Calculated properties

Crystal, Space group, System, Functional, Remark, Result, lab value
Hf4Ru3Co, Pmmm, +1% biaxial strain in the (001) plane, MS0, -, magnetic moment 0.16 μB per atom, -
monoclinic BiIn2Sb, P21/m, biaxially strained by -0.75% in the (100) plane, MACE-MPA-0 (machine-learned potential), -, V/N 31.4 Å³/atom, -
In2CS, I-42d, +4.5% uniaxial strain along [110], PBEsol, -, effective mass of electrons 0.06 mₑ, -
tetragonal calcium titanium trioxide perovskite, -, strained +0.75% in shear between [100] and [001], SCAN+rVV10, -, calculated Eg^dir 2.764 eV, "unstrained CaTiO3 (orthorhombic perovskite, Pnma): smallest direct gap 3.5 eV (Gamma-Gamma, approximate)"
cubic NbSrS3, Pm-3m, -, PBEsol, -, V/N 22.0 Å³/atom, -
monoclinic Sn3WS5Se3, Cm, -, PBEsol, -, V/N 24.0 Å³/atom, -
Mo3Co2Cu3, R32, on the lattice of Mo3Rh2Cu3, MS1, -, magnetic moment 0.32 μB per atom, -
monoclinic Ni2Ag2TeO6, C2/m, -, r2SCAN, -, N(E) within ~0.4 eV of EF 0.123 states/eV per atom; spin polarization near EF 63.77 %; largest single-site spin moment (m_max) 1.616 Bohr magnetons, -
monoclinic InTi2Te4, P2/m, at the lattice parameters of Zr2InTe4, HISS, -, N(E) within ~0.2 eV of EF 0.577 states/eV per atom, -
TiCo2NiSi5, P3m1, -0.8% uniaxial strain along [11-20], r2SCAN, -, unit cell dimension a 3.814 angstrom; c lattice constant 9.432 angstrom; calculated density 5.124 g cm⁻³; mean nearest-neighbour (NN) spacing 2.307 angstrom; minimum distance from Ni to its nearest neighbors 2.319 angstrom; longest Ni–X distance (X = first-shell neighbor) 2.501 angstrom, -
cubic Pt7Zr, Fm-3m, -, MN12-SX, -, N(E) within ~0.2 eV of EF 0.754 states/eV per atom, -
tetragonal Tl6YLu, P4/mmm, -, PBEsol, -, N(E) within ~0.2 eV of EF 0.454 states/eV per atom, -
manganese aluminium boride MAB phase, Cmmm, biaxially strained by -1.2% in the (100) plane, SevenNet-0 (machine-learned potential), -, V/N 9.0 Å³/atom, unstrained Mn2AlB2 (Cmmm): volume 9.35 Å³/atom (diffraction)
rhombohedral MoLi3O3F3, R3, -, TM, doubtful: it includes the strain energy of another functional's geometry, formation enthalpy -2.58 eV per atom, -
orthorhombic Sn2SeTe, Pmn21, -, LDA, -, calculated electronic band gap 0.39 eV, -
trigonal Cd3MgSeTe3, P3m1, -, LDA (VWN), -, calculated Eg^dir 0.364 eV, -
monoclinic Ga6ZrMg, Cm, -, r²SCAN+D3(BJ)-ATM, doubtful: it includes the strain energy of another functional's geometry, total-energy difference E − E(ordered P4/mmm) -2.202 meV per atom, -
In2AlSe4, I-4, -0.75% biaxial strain in the (001) plane, PBEsol, -, V/N 28.2 Å³/atom, -
orthorhombic calcium scandium oxide, Pnma, -, PBEsol, -, V/N 11.6 Å³/atom, volume 12.20 Å³/atom (diffraction)
orthorhombic In2Co, Fddd, under uniaxial strain of -1.5% in the [001] direction, PBEsol, -, N(E) within ~0.4 eV of EF 0.929 states/eV per atom; strain energy 2.062 meV per atom; uniaxial stress σ (positive in tension) -2.533 GPa, -
monoclinic HgRb2Se2, C2/m, -, PBEsol, -, frequency of the lowest Γ-point optical mode (negative values denote imaginary frequencies) 26.21 1/cm, -
antiperovskite InTi3N, -, -, MS-PBEl, -, calculated electronic band gap 0.00 eV, -
triclinic AlAgP2SeS5, P1, -, B1WC, -, calculated electronic band gap 2.81 eV, -
tetragonal Co3NbGe2, P4/mmm, -, MS2, -, magnetic moment 0.36 μB per atom, -